Simulation summary

formula, space group, functional, result, expt.
LiMnVF₆, P312, DFT (PBE), calculated E_g (direct) 0.34 eV, -
cubic MnZrF6, Fm-3m, "r²SCAN+U fit to orders, Monte Carlo", Néel temperature from energy mapping 2 K, -
BaFeON, Cmcm, r²SCAN+rVV10, ΔE vs. competing phases 32 meV/atom, -
Zn₃Sn₃As₂P₄, Cm, DFT (r2SCAN), formation energy -0.21 eV/atom, -
Na₄LiF₅, Immm, DFT (r2SCAN), mean atomic volume 11.3 Å³/atom, -
Co₂AlSi₂, P3m1, DFT (r2SCAN), mass per unit volume 5.55 g/cm³; atomisation energy per atom 4.96 eV/atom; density of states at the Fermi energy 0.268 per eV per atom, -
TlAlO₃, Pnma, hybrid DFT (HSE06), calculated bandgap energy 2.21 eV, -
NbGa5, P4/mmm, DFT (PBE), bulk modulus B 90 GPa, -
CsAg4BaTe4, P4/mmm, r²SCAN+rVV10, mass per unit volume 6.67 g/cm³; ΔE vs. competing phases 36 meV/atom; atomisation energy per atom 3.26 eV/atom; density of states at the Fermi energy 0.52 per eV per atom, -
O3-NaTiO₂, -, hybrid DFT (HSE06), formation energy -2.61 eV/atom, -
YFeCo₂Ni₂, Cmmm, DFT (r2SCAN), mean atomic volume 13.8 Å³/atom, -
Si₃B₃N₇, R3, DFT (r2SCAN), total magnetic moment per atom 0.00 μB/atom, -
Pb₂MgWO₆, Fm3̄m, DFT (r2SCAN), mean atomic volume 12.7 Å³/atom, Pb2MgWO6 (Pnma): volume 12.90 Å³/atom (diffraction)
Cs₂CdSn, Cmcm, r²SCAN with spin-orbit coupling, "spin splitting at the top of the valence band with the r2SCAN meta-GGA 0.000 meV; r2SCAN-calculated Rashba SOC parameter α of the VB edge 0.00 eV Å; r²SCAN spin-splitting energy ΔE at the CBM 0.000 meV; α_R (CBM, r2SCAN) 0.00 eV Å; valley splitting Δ_v of the valence band edge at the r²SCAN level 0.000 meV", -
K₂CuAs, Cmcm, r²SCAN+rVV10, mass per unit volume 3.32 g/cm³; ΔE vs. competing phases -27 meV/atom; atomisation energy per atom 2.70 eV/atom, -
Ge₅As₂Te, C2/m, hybrid DFT (HSE06), calculated bandgap energy 0.19 eV, -